Calculated properties

When orthorhombic MgTiN₂ (No. 59) is calculated with HSE06 hybrid DFT, the calculated band gap is 1.64 eV.
When hexagonal MgAuIn (No. 189) is calculated with r2SCAN meta-GGA, the calculated band gap is 0.00 eV.
When trigonal RbAg₃S₂ (No. 164) is calculated with r2SCAN meta-GGA, the calculated band gap is 2.17 eV.
We ran DD-r²SCANH with spin-orbit coupling on tetragonal CsCuMoS₄ (No. 82) and found that its calculated band gap is 2.64 eV.
We ran HSE06 hybrid DFT on marcasite FeTe₂ and found that its calculated band gap is 1.09 eV. As measured, FeTe2 (Pnnm) has a band gap of 0.35 eV (electrical transport).
We ran DD-r²SCANH with spin-orbit coupling on triclinic Ba₂SrNbO₅(OH) (No. 1) and found that its calculated band gap is 6.27 eV.
We ran HSE06 hybrid DFT on rhombohedral CsBi₂F₇ (No. 166) and found that its calculated band gap is 5.91 eV.
When LaTiTaO6 (P312) is calculated with r2SCAN meta-GGA, the calculated band gap is 3.94 eV.
We ran r2SCAN meta-GGA on monoclinic Na₂SO₄ (No. 5) and found that its calculated band gap is 5.61 eV.
We ran r2SCAN meta-GGA on NaSrHg2 (P4/nmm) and found that its calculated band gap is 0.00 eV.
When lambda-Ta₂O₅ (No. 55) is calculated with HSE06 hybrid DFT, the calculated band gap is 3.76 eV. Experimentally, Ta2O5 (phase not stated) has a band gap of 3.85 eV (crystalline).
When Y2AsO4(N3) (C2) is calculated with r²SCAN+rVV10, the calculated band gap is 4.27 eV.